- hexagonal ThCu2 [P6/mmm]: GGA-PBEsol elastic stiffness coefficient c33 121.4 GPa, elastic stiffness coefficient c44 36.06 GPa, isotropic Poisson ratio (VRH) 0.344
- rhombohedral potassium yttrium tetrafluoride (KYF4) [R-3m]: GGA-PBEsol elastic stiffness coefficient c33 72.97 GPa, elastic stiffness coefficient c44 27.44 GPa, isotropic Poisson ratio (VRH) 0.268, polycrystalline longitudinal sound velocity 5.061 km/s, polycrystalline transverse sound velocity 2.847 km/s, Debye temperature derived from elastic moduli 376.8 K
- hexagonal Hf5Zr [P-6m2]: GGA-PBEsol elastic stiffness coefficient c33 203.3 GPa, elastic stiffness coefficient c44 46.29 GPa
- tetragonal RuNiSi4 [P4/mmm]: GGA-PBE elastic stiffness coefficient c33 207.2 GPa, elastic stiffness coefficient c44 64.63 GPa, isotropic Poisson ratio (VRH) 0.374, polycrystalline longitudinal sound velocity 6.368 km/s, polycrystalline transverse sound velocity 2.860 km/s, Debye temperature derived from elastic moduli 395.9 K
- tetragonal Fe2CoNi [P4/mmm]: GGA-PBE elastic stiffness coefficient c33 194.1 GPa, elastic stiffness coefficient c44 103.2 GPa
- tetragonal YTaGa6 [I4mm]: GGA-PBE elastic stiffness coefficient c33 122.4 GPa, elastic stiffness coefficient c44 57.65 GPa, isotropic Poisson ratio (VRH) 0.236, polycrystalline longitudinal sound velocity 4.407 km/s, polycrystalline transverse sound velocity 2.590 km/s, Debye temperature derived from elastic moduli 326.5 K
- tetragonal HfTaC2 [P4/mmm]: GGA-PBEsol elastic stiffness coefficient c33 657.2 GPa, elastic stiffness coefficient c44 189.4 GPa, isotropic Poisson ratio (VRH) 0.210
- LiAlS2 [R3m]: GGA-PBE elastic stiffness coefficient c33 53.18 GPa, elastic stiffness coefficient c44 12.86 GPa
- rhombohedral NaSbSeTe [R3m]: GGA-PBEsol elastic stiffness coefficient c33 46.09 GPa, elastic stiffness coefficient c44 19.40 GPa, isotropic Poisson ratio (VRH) 0.264, polycrystalline longitudinal sound velocity 3.419 km/s, polycrystalline transverse sound velocity 1.936 km/s, Debye temperature derived from elastic moduli 211.1 K
- WC-type niobium nitride [P-6m2]: GGA-PBE elastic stiffness coefficient c33 761.7 GPa, elastic stiffness coefficient c44 213.8 GPa
- trigonal MoSi3C4 [P3m1]: GGA-PBEsol elastic stiffness coefficient c33 473.1 GPa, elastic stiffness coefficient c44 60.82 GPa, isotropic Poisson ratio (VRH) 0.313, polycrystalline longitudinal sound velocity 8.955 km/s, polycrystalline transverse sound velocity 4.674 km/s, Debye temperature derived from elastic moduli 701.2 K
- tetragonal Si3GeSn2 [I-4m2]: GGA-PBEsol elastic stiffness coefficient c33 109.5 GPa, elastic stiffness coefficient c44 52.19 GPa, isotropic Poisson ratio (VRH) 0.239, H_V (empirical estimate) 6.423 GPa, polycrystalline longitudinal sound velocity 5.331 km/s, polycrystalline transverse sound velocity 3.123 km/s
- hexagonal TiNbCN [P-6m2]: GGA-PBEsol elastic stiffness coefficient c33 629.0 GPa, elastic stiffness coefficient c44 137.7 GPa, isotropic Poisson ratio (VRH) 0.341 [lab value: TiNbCN (alloy, Fm-3m): Poisson's ratio = 0.22 (sound velocity)]
- hexagonal Ti4HgPbC2 [P-6m2]: GGA-PBEsol elastic stiffness coefficient c33 254.8 GPa, elastic stiffness coefficient c44 72.05 GPa
- NaLiTaNbO6 [R3]: GGA-PBE elastic stiffness coefficient c33 181.1 GPa, elastic stiffness coefficient c44 37.38 GPa, max. Γ phonon freq. (computed cell) 889.6 cm⁻¹, ΔH_mix relative to NaLiTa2O6 (R3) and NaLiNb2O6 (R3) 2.883 meV per atom, isotropic Poisson ratio (VRH) 0.255, polycrystalline longitudinal sound velocity 5.309 km/s
- rhombohedral Hf3Si3N8 [R3]: GGA-PBEsol elastic stiffness coefficient c33 374.2 GPa, elastic stiffness coefficient c44 71.93 GPa, isotropic Poisson ratio (VRH) 0.301, polycrystalline longitudinal sound velocity 5.840 km/s, polycrystalline transverse sound velocity 3.118 km/s, Debye temperature derived from elastic moduli 459.0 K